Calculated properties

In experiments on SrF2 (Fm-3m), the volume is 16.26 Å³/atom (diffraction). Within GGA-PBEsol, cubic strontium fluoride in Fm-3m is found to have a volume of 16.0 Å³/atom.
Within HSE12s, Fe6Co3SiGe2 in C2/m is found to have a volume of 13.4 Å³/atom.
CdHgZn2Se4 in P-42m was studied in vdW-DF3-opt1, where its volume equals 25.5 Å³/atom.
GeSi9 in I-4 was studied in GGA-PBEsol (remark: doubtful), where its electron effective mass equals 0.26 m_0.
Y3Sc3AuSi2 in P-62m was studied in DFT-LDA (remark: doubtful: it includes the strain energy of another functional's geometry), where its heat of formation equals -0.68 eV atom⁻¹.
Within r²SCAN, Sc6Si2Te3Se in C2 is found to have a volume of 23.1 Å³/atom.
ScZrSi4 in F-43m was studied in DFT-LDA, where its density of states within about 0.2 eV of the Fermi energy equals 0.667 states/eV per atom.
Within r²SCAN, MgCu2SnTeSe3 in Cm (remark: without LO-TO splitting) is found to have a highest-frequency Γ mode without LO–TO splitting of 289 cm-1.
Within PET-MAD-S 1.6 (machine-learned potential), AgInTe2O8 in C2/m (biaxially strained by +3% in the (001) plane) (remark: doubtful: it relaxed to a cell whose proportions differ from the given one's by over 8%) is found to have an E_strained − E_unstrained of 7.404 meV/atom and a mean in-plane normal stress in the tension-positive convention of 2.518 GPa.
NaMgCuSe2 in P2/c was studied in r²SCAN, where its volume equals 23.6 Å³/atom.
Sr2PtAl in R3m (uniaxial strain ∥ [11-20]: +2%, transverse dimensions constant) was studied in GGA-PBEsol, where its theoretical band-gap energy equals 0.00 eV.
Ba4MgS5 in R-3m was studied in PET-OMAD-S+D3(BJ) (machine-learned potential), where its heat of formation equals -2.06 eV atom⁻¹.
Within HSE, ScGaAlN3 in I4mm (4 GPa) is found to have a theoretical band-gap energy of 1.93 eV.
Within GGA-PBEsol, CGeSi8 in R3m is found to have a theoretical band-gap energy of 0.00 eV.
Within r2SCAN+D4, Ag5Cu3 in P4/mmm (uniaxial [110] strain of -1.5%) is found to have a volume of 14.9 Å³/atom.
Rb2KBr3 in P-3m1 was studied in WC, where its volume equals 38.8 Å³/atom.